{"formula": "FeSi-type ruthenium monosilicide (001) surface", "case": "7.1 Å film", "xc": "DFT-LDA", "work function Φ [eV]": 4.99}
{"formula": "Ti2NbAl9", "sg": "C2/m", "case": "neutral Nb-on-Ti antisite, 36-atom cell, from the pure elements", "xc": "vdW-DF-cx", "remark": "doubtful: it includes the strain energy of another functional's geometry", "ΔE_f [eV]": -0.01}
{"formula": "MgHgZnTe3", "sg": "P3m1", "case": "(11-20) surface, 6.7 Å film", "xc": "GGA-PBEsol", "calculated direct band gap [eV]": 1.519}
{"formula": "ZnAg3", "sg": "P63/mmc", "case": "neutral Zn-on-Ag antisite, 24-atom cell, Ag-rich", "xc": "MACE-MPA-0 (machine-learned potential)", "ΔE_f [eV]": 0.06}
{"formula": "TaWMo", "sg": "Fmm2", "case": "(010) surface, 4.6 Å film", "xc": "GGA-PBE", "E_surf [J m⁻²]": 2.76}
{"formula": "Ge₂SSe", "sg": "Pmc2₁, no. 26", "case": "2D slab, 2 layers", "xc": "r²SCAN+rVV10", "remark": "doubtful", "IP [eV]": 4.76, "experimental value": "Ge2SSe (alloy, Pnma): ionisation energy 5.6 eV (XPS)"}
{"formula": "MgHg2", "sg": "I4/mmm", "case": "(100) surface, 7.8 Å film", "xc": "GGA-PBEsol", "remark": "doubtful", "D(E) averaged from about 0.2 eV below to about 0.2 eV above E_F [states/eV per atom]": 0.322}
{"formula": "Sb4Se3Te3", "sg": "P-1", "case": "P substituting for Se (6-fold site), 1 in 9", "xc": "DFT-LDA", "calculated E_gap (HOMO-LUMO) [eV]": 0.000}
{"formula": "Sc2InCu3O6", "sg": "C2/m", "xc": "r2SCAN meta-GGA", "CBM effective mass [m_0]": 0.75}
{"formula": "SnGeSSe", "sg": "R3m", "case": "(11-20) surface, 4.0 Å film", "xc": "PET-OMAD-S (machine-learned potential)", "E_surf [J m⁻²]": 0.23}
{"formula": "BaSrCu4O4", "sg": "I-4m2", "xc": "SevenNet-l3i5 (machine-learned potential)", "G_VRH [GPa]": 23.18, "isotropic Young's modulus in the Voigt–Reuss–Hill (VRH) scheme [GPa]": 62.59, "highest zone-center phonon frequency of the computed cell [1/cm]": 565.1, "mixing enthalpy with respect to I41/amd SrCu₂O₂ and I41/amd BaCu₂O₂ [meV per atom]": 8.752, "VRH Poisson's ratio": 0.350, "v_L (polycrystal) [km/s]": 4.235}
{"formula": "Si5C3", "sg": "Cm", "case": "(010) surface, 4.8 Å film", "xc": "non-SCC DFTB (tight binding)", "E_surf [J m⁻²]": 1.21}